We ran r2SCAN+SOC on a neutral vacant Mg site (Va_{Mg}) in tetragonal MgTiPdIn (P4mm, tetragonal) (32-site supercell, all Δμ = 0 relative to the elemental phases) (remark: doubtful: it includes the strain energy of another functional's geometry) and found that its E_f is 1.3 eV.

We ran HSE06 on SrV2O6 (C2/m) (remark: doubtful: it includes the strain energy of another functional's geometry) and found that its ΔEf is -2.7 eV per atom.

When the (0001) facet of trigonal CsNa2Bi (P-3m1, trigonal) (film thickness 11.4 Å) is calculated with LDA (remark: doubtful: the gap is so narrow that the bands may be crossed or inverted), the calculated minimum direct energy gap is 0.021 eV.

When a neutral Li interstitial defect (Li_{i}) in monoclinic Ge5Si2C (Cm, monoclinic) (32-site supercell, all Δμ = 0 relative to the elemental phases) is calculated with r2SCAN+rVV10 (remark: doubtful: it includes the strain energy of another functional's geometry), the E_f is 0.0 eV.

We ran PET-OMat-S (machine-learned potential) on a Mn-for-Zr substitution (Mn_{Zr}) in trigonal Hf3Zr3IrSb2 (P31m, trigonal) (sublattice concentration 1/9) and found that its substitution energy is 1.7 eV.

We ran r²SCAN on a neutral vacant Ag site (Va_{Ag}) in orthorhombic PtAu4Ag (Cmc2_1, orthorhombic) (36 atoms per supercell) and found that its DOS within ~0.4 eV of EF is 0.340 states/eV per atom.

When a neutral Se-on-Sb antisite in β-KP2SbSe6 (P21) (40-atom cell, from the pure elements) is calculated with LDA (remark: doubtful: it includes the strain energy of another functional's geometry), the E_f is 1.9 eV.

When neutral antisite Cu on the In sublattice (Cu_{In}) in orthorhombic Cu2InAlO4 (Pmma, orthorhombic) (32-site supercell, all Δμ = 0 relative to the elemental phases) is calculated with HSE06 (remark: doubtful: it includes the strain energy of another functional's geometry), the E_f is 2.9 eV.

We ran HSE06+D3 on a two-dimensional crystal of monoclinic Hf2Zr2TiSe10 (Cm, monoclinic) (2-layer stack) and found that its cleaving energy is 0.3 J m⁻².

We ran GGA-PBEsol on a Ni-for-Au substitution (Ni_{Au}) (site 2 of 2) in tetragonal MoPd12Au3 (P4/mmm, tetragonal) (sublattice concentration 1/6) and found that its DOS within ~0.4 eV of EF is 1.185 states/eV per atom, its near-EF spin polarization is -8.21 % and its largest atomic spin magnetic moment is 0.756 μB.

When orthorhombic Sr2ZnPAs (Cmc2_1, orthorhombic) is calculated with PET-OMAD-S+D3(BJ) (machine-learned potential), the average volume per atom is 24 Å3/atom.

We ran HSE06 on a neutral vacant Ba site (Va_{Ba}) (site 1 of 2) in trigonal Ba3AlSn2O9 (P-3m1, trigonal) (30 atoms per supercell) and found that its DOS within ~0.4 eV of EF is 0.549 states/eV per atom.

When monoclinic Rh2Cu5 (C2/c, monoclinic) is calculated with HSEsol, the calculated bandgap energy is 0.0 eV.

We ran r²SCAN on a neutral Ga-on-Zr antisite in ZrNi4Ga (F-43m) (24-atom cell) and found that its DOS within ~0.4 eV of EF is 0.715 states/eV per atom.

We ran r²SCAN on a neutral Ir vacancy (next to 5 Ir, 2 Nb and 6 Ti) in Ti5NbIr6 (Immm) (24-atom cell) and found that its avg. 1NN radial relaxation around the defect (+ outward, − inward) is -0.036 angstrom and its greatest distance moved by any host atom is 0.171 angstrom.

We ran GGA-PBEsol on a Cd-for-Hg substitution (Cd_{Hg}) in monoclinic Cu2HgGeSe2Te2 (C2, monoclinic) (sublattice concentration 1/4) and found that its DOS within ~0.4 eV of EF is 0.142 states/eV per atom.

When Ga2Al2N3P (Cmm2) is calculated with evGW@r2SCAN, the calculated bandgap energy is 1.2 eV.

We ran GGA-PBEsol on tetragonal BaRh2GaAs (I4mm, tetragonal) and found that its DOS within ~0.4 eV of EF is 0.365 states/eV per atom.

We ran r2SCAN+rVV10 on the (101) facet of tetragonal Fe2Ge (I4/mmm, tetragonal) (film thickness 11.3 Å) and found that its DOS within ~0.2 eV of EF is 0.533 states/eV per atom, its near-EF spin polarization is -39.03 % and its largest atomic spin magnetic moment is 2.852 μB.

When the (110) facet of tetragonal NbMo8 (I4/mmm, tetragonal) (film thickness 20.0 Å) is calculated with r²SCAN, the work function φ is 4.6 eV.

We ran r²SCAN on the (11-20) facet of hexagonal Hf2CBi (P6_3/mmc, hexagonal) (film thickness 8.5 Å) and found that its calculated bandgap energy is 0.0 eV.

We ran HSE06 on the neutral Al self-interstitial (Al_{i}) in tetragonal barium thioaluminate (P4/nbm, tetragonal) (28-site supercell, all Δμ = 0 relative to the elemental phases) and found that its E_f is 2.9 eV.

When trigonal ZrNbMn4 (P-3m1, trigonal) is calculated with HISS (remark: doubtful: the cells may be in different spin or electronic states, so their differences needn't come from the stated change), the average volume per atom is 18 Å3/atom.

We ran PET-MAD-S 1.6 (machine-learned potential) on neutral antisite Pb on the Se sublattice (Pb_{Se}) (site 2 of 2) in orthorhombic Pb7Se4Te3 (Immm, orthorhombic) (28-site supercell, all Δμ = 0 relative to the elemental phases) and found that its E_f is 2.4 eV.

When monoclinic WMoS2Se2 (P2/m, monoclinic) is calculated with HSE06+D3, the calculated minimum direct energy gap is 1.897 eV. In experiments on WMoS2Se2 (alloy, P63/mmc), the optical gap is 1.74 eV (nanostructure, UV-Vis absorbance).

When a Ga-for-In substitution (Ga_{In}) (site 3 of 3) in orthorhombic Sc3In5 (Cmmm, orthorhombic) (sublattice concentration 1/20) is calculated with LDA, the DOS within ~0.4 eV of EF is 0.651 states/eV per atom.

When RhGa4Al (I4/mcm) is calculated with r²SCAN, the lattice parameter a is 6.390 angstrom and the lattice constant c is 9.659 angstrom.

We ran optB86b-vdW on a Pd-for-vanadium substitution (Pd_{V}) in L12 VCo3 (sublattice concentration 1/8) and found that its DOS within ~0.4 eV of EF is 1.254 states/eV per atom.

We ran r²SCAN on the (110) facet of triclinic CaSbO4 (P-1, triclinic) (film thickness 11.4 Å) and found that its surface formation energy is 0.8 J m⁻².

We ran SCAN0 on CuSiO3 (Pmma) (remark: not the ground state) and found that its calculated energy separation between the highest filled and lowest empty states is 5.671 eV and its largest atomic spin magnetic moment is 0.795 μB.

When monoclinic SnPb3O8 (Pm, monoclinic) is calculated with SCAN, the DOS within ~0.4 eV of EF is 0.435 states/eV per atom.

We ran r²SCAN on tetragonal HfTa3 (P4/mmm, tetragonal) and found that its B0 is 171 GPa.